Simulation summary

compound  symmetry  system  experiment  functional  remark  result
NbBiNa2O6  R-3  external pressure of 2 GPa  -  DFT (r2SCAN)  -  atomic volume 12.2 Å³/atom
InBAsP  Pmn21  (001) biaxial strain, ε∥ = -2.4%, ε⊥ = 0  -  DFT (PBEsol)  -  E_strained − E_unstrained 15.03 meV atom⁻¹; direction-averaged in-plane stress σip (positive for tension) -5.566 GPa
ordered Ge1.5Si1.5N4  R-3m  +1.5% (0001) biaxial strain  -  WC  -  computed direct gap Eg,dir 1.417 eV
3C-SiC  F-43m  +1% (111) biaxial strain  unstrained SiC (F-43m): volume 10.35 Å³/atom (diffraction)  PET-OMat-S (machine-learned potential)  -  atomic volume 10.7 Å³/atom
ZrHfS4  P-6m2  -  -  DFT (PBE)  doubtful  D(E) averaged from about 0.2 eV below to about 0.2 eV above EF 0.142 states/eV per atom
WSiC2  P3m1  P3m1 ordering, 38% unlike pairs  -  SevenNet-l3i5 (machine-learned potential)  -  atomic volume 11.7 Å³/atom
Ni2Co2SiGe  Pm  under uniaxial strain of +1.5% in the [001] direction  -  DFT (PBE)  -  atomic volume 11.4 Å³/atom
Zn2SnGeO6  R3  -  -  rigid-ion Morse (force field)  without LO-TO splitting  highest-frequency Γ mode without LO–TO splitting 842 cm^-1
ZnMg2O3  C2/c  -  -  DFT (PBE)  -  atomic volume 9.8 Å³/atom
Mn4Pd3Pt2Fe3  P2/m  -  -  DFT (PBEsol)  not the ground state  density 11.26 g/cm3; mean nearest-neighbour (NN) spacing 2.635 Å; a-axis lattice constant 5.336 Å; lattice constant b 3.731 Å; unit cell dimension c 8.534 Å; conventional-cell β 107.8 °
Al2Ni  I4/mmm  +6.75% [001]/[100] shear strain  -  DFT (r2SCAN)  -  D(E) averaged from about 0.2 eV below to about 0.2 eV above EF 0.289 states/eV per atom; mean Fermi velocity ⟨vF⟩ 7.283 10⁵ m/s; E_strained − E_unstrained 23.82 meV atom⁻¹; shear stress σs 8.550 GPa
CrMo2WN4  P3m1  -  -  DFT (PBEsol)  -  atomic volume 9.4 Å³/atom
beta-Sn3N4  P63/m  -  -  DFT (r2SCAN)  doubtful  harmonic average of the effective mass of holes over crystal directions 2.594 m₀
TaVC  P-3m1  on the lattice of TaNbC  -  SCAN  -  D(E) averaged from about 0.2 eV below to about 0.2 eV above EF 0.415 states/eV per atom
Al2NiCo  P21  under uniaxial strain of -1% in the [100] direction  -  PET-OMat-S (machine-learned potential)  -  atomic volume 12.1 Å³/atom
AgNaB2S4  I422  -  -  PET-OMat-S (machine-learned potential)  -  lowest optical-branch frequency at the BZ center (negative for an imaginary mode) -49.11 cm^-1
pyrite-type MgTe2  Pa-3  -  -  PET-OMat-S+D3(BJ) (machine-learned potential)  -  polycrystalline longitudinal elastic wave velocity vl 3.810 km s⁻¹; transverse sound velocity vt of the polycrystalline aggregate 2.176 km s⁻¹; θD from the mean sound velocity 236.0 K
rhombohedral Bi2Se3  R-3m  -  volume 28.38 Å³/atom (diffraction)  PBE+D3(BJ)  -  atomic volume 28.1 Å³/atom
La6AlSn  P4/mmm  -  -  DFT (r2SCAN)  -  computed electronic band gap 0.00 eV
Hf2CAs  R-3m  -  -  DFT (PBEsol)  -  ΔEf -1.02 eV atom⁻¹
Al5CuNi2Ru2  P2/m  -  -  PET-OMat-S (machine-learned potential)  -  VRH shear modulus G 86.28 GPa; Hill-averaged Young's modulus 220.1 GPa; Hill-averaged Poisson ratio 0.275; polycrystalline longitudinal elastic wave velocity vl 6.458 km s⁻¹; transverse sound velocity vt of the polycrystalline aggregate 3.597 km s⁻¹; θD from the mean sound velocity 508.5 K
Co4CdCaO8  F-43m  -  -  CHGNet 0.3.0 (machine-learned potential)  -  polycrystalline longitudinal elastic wave velocity vl 4.566 km s⁻¹; transverse sound velocity vt of the polycrystalline aggregate 1.965 km s⁻¹; θD from the mean sound velocity 296.9 K
TiW2HfSi4  Pm  +1% (001) biaxial strain  -  SevenNet-0 (machine-learned potential)  -  atomic volume 15.1 Å³/atom
Cu4NH  P-43m  -  -  PBE+D3  -  atomic volume 10.8 Å³/atom
TiZrSiGe  Pmmm  under uniaxial strain of +2% in the [001] direction  -  DFT (r2SCAN)  -  longest Ti bond length in the first coordination shell 3.078 Å
In2AgLi  F-43m  -  -  DFT (PBEsol)  -  D(E) averaged from about 0.2 eV below to about 0.2 eV above EF 0.275 states/eV per atom; mean Fermi velocity ⟨vF⟩ 11.04 10⁵ m/s
4H-Ag  -  +4.5% [1-100]/[0001] shear strain  -  DFT (PBE)  -  mean nearest-neighbour (NN) spacing 2.898 Å; distance from silver to the closest atom in its first coordination shell 2.893 Å; longest Ag bond length in the first coordination shell 3.020 Å
ordered Hf0.5Zr0.5O2  Pc  (100) biaxial strain, ε∥ = +1.5%, ε⊥ = 0  -  DFT (PBE)  -  computed direct gap Eg,dir 4.208 eV
NiCu5  C2/m  -2.25% biaxial strain in the (001) plane  -  DFT (PBEsol)  doubtful  E_strained − E_unstrained 13.76 meV atom⁻¹
SnZrPb2O6  I4mm  -  -  TPSS  -  harmonic average of the effective mass of holes over crystal directions 0.653 m₀
AlTi6SiC4  P-6m2  -  -  DFT (PBE)  -  D(E) averaged from about 0.4 eV below to about 0.4 eV above EF 0.316 states/eV per atom
Rb4GeS4  P-43m  -3% (001) biaxial strain  -  SevenNet-0 (machine-learned potential)  -  E_strained − E_unstrained 4.802 meV atom⁻¹; direction-averaged in-plane stress σip (positive for tension) -0.821 GPa